Calculations on fluorite-type CoSi2 (Fm-3m) with LDA (VWN) yield a calculated band gap of 0.00 eV. With HSE06@PBE, we obtain for tetragonal perovskite strontium zirconate (-0.8% strain applied along the [001] axis) a calculated band gap of 5.51 eV. With PBE, we obtain for silica (SiO2) (P6_522, No. 179) (+1.5% [0001] uniaxial strain, lateral dimensions fixed) a calculated band gap of 5.55 eV. In experiments on unstrained SiO2 (quartz, P3121), the band gap is 9.0 eV (approximate). Calculations on platinum disulfide (PtS2) (P-3m1, No. 164) with r²SCAN+rVV10 (remark: doubtful: it relaxed to a cell whose proportions differ from the given one's by over 8%) yield a calculated band gap of 0.76 eV. In experiments on it, the band gap is 0.7 eV (powder, quoted from Hulliger). Calculations on natroxalate (NaCO2) with HSE06@PBE yield a calculated band gap of 5.17 eV. Calculations on InGaNSb (Pmc2_1, No. 26) with PBEsol yield a calculated band gap of 0.00 eV. With PBEsol, we obtain for tetragonal ruthenium sesquisilicide (biaxially strained by +1.5% in the (001) plane) a calculated band gap of 0.28 eV. Experiment gives unstrained Ru2Si3 (high-temperature, P-4c2) a band gap of 0.44 eV (thermal gap). With WC, we obtain for Zr4Sn2CN (P-3m1, No. 164) a calculated band gap of 0.00 eV. With SCAN, we obtain for SnSi6C7 (R3m) (+2% biaxial strain in the (0001) plane, other dimensions held) a calculated band gap of 1.20 eV. With PBE0@PBE, we obtain for Ga2AlN3 (P3m1) a calculated band gap of 4.07 eV. In the lab, Ga2AlN3 (alloy, P63mc) shows a band gap of 4.09 eV (film, photoluminescence peak). With HSE06, we obtain for GeHfO4 (Cmmm, No. 65) a calculated band gap of 3.16 eV. Calculations on AlB3N4 (P-4m2, No. 115) (biaxially strained by +3% in the (110) plane) with PBE0@PBE yield a calculated band gap of 4.88 eV. Calculations on WNb2C3 (P-3m1) (-1% biaxial strain in the (0001) plane) with PBEsol yield a calculated band gap of 0.00 eV. With SCAN, we obtain for TiTa2NbRu4 (Cmmm, No. 65) (pressure: 16 GPa) a calculated band gap of 0.00 eV. With LDA, we obtain for BaSr2Hf3O9 (P-3m1, No. 164) a calculated band gap of 3.60 eV. Calculations on ScGa2AlO6 (R3, No. 146) with HSE06 yield a calculated band gap of 5.91 eV. Calculations on In3P2As (P3m1, No. 156) with GW (G0W0 from PBE) yield a calculated band gap of 0.60 eV. With HSE03, we obtain for a free-standing 2D crystal of Bi2SSeTe (under an in-plane biaxial strain of -0.75%) a calculated band gap of 1.72 eV. With r²SCAN+rVV10, we obtain for magnesium cobaltite (MgCo2O4) (Pmmn, No. 59) (biaxially strained by -1.2% in the (100) plane) a calculated band gap of 1.43 eV. Calculations on In4Al2P3As3 (Pmm2) (-2% biaxial strain in the (001) plane) with HSE06@PBE yield a calculated band gap of 1.41 eV. Calculations on NbMo3C2N2 (Pm, No. 6) (biaxially strained by -2.4% in the (010) plane) with BLYP yield a calculated band gap of 0.00 eV. Calculations on NbWTaSi6 (Fmm2, No. 42) with revTPSS yield a calculated band gap of 0.00 eV. Calculations on epsilon-Ag3Sn (Pmmn, No. 59) (+4.5% biaxial (010) strain at constant perpendicular cell length) with LDA yield a calculated band gap of 0.00 eV. Experimentally, unstrained Ag3Sn (Pmmn) has a band gap of 0 eV (a metal, no gap). Calculations on Cd3HgZn2Se6 (P3m1) (+0.75% biaxial strain in the (0001) plane) with HSE06@PBE yield a calculated band gap of 0.93 eV. With GFN1-xTB (tight binding), we obtain for AlB4N5 (Cm, No. 8) (pressure: 4 GPa) a calculated band gap of 1.33 eV. Calculations on GaAl2Sb2As (Cm, No. 8) with PBE0@PBE yield a calculated band gap of 1.54 eV. Calculations on InAlPAs (Pmm2) (+0.5% uniaxial strain along [001]) with HSE06@PBE yield a calculated band gap of 1.77 eV. With r2SCAN, we obtain for chromium monosilicide (CrSi) (P6_3/mmc, No. 194) (opposite spins on successive (0001) layers) a calculated band gap of 0.00 eV. Measurements on CrSi (P213) find a band gap of 0 eV (metallic, no gap). With PBE0, we obtain for Ge2Bi2Te5 (R3m, No. 160) (+2.25% biaxial (0001) strain at constant perpendicular cell length) (remark: doubtful: the step to a band edge, which was taken from another method's bands, may not hold here) a calculated band gap of 0.75 eV. With PBE, we obtain for BaAl2ZrO6 (R32, No. 155) (pressure: 4 GPa) a calculated band gap of 3.08 eV. Calculations on P5I2 (R-3m, No. 166) with PBE yield a calculated band gap of 0.00 eV. Calculations on ordered Ta0.2Nb0.8N (R-3m, No. 166) with PBE yield a calculated band gap of 0.00 eV.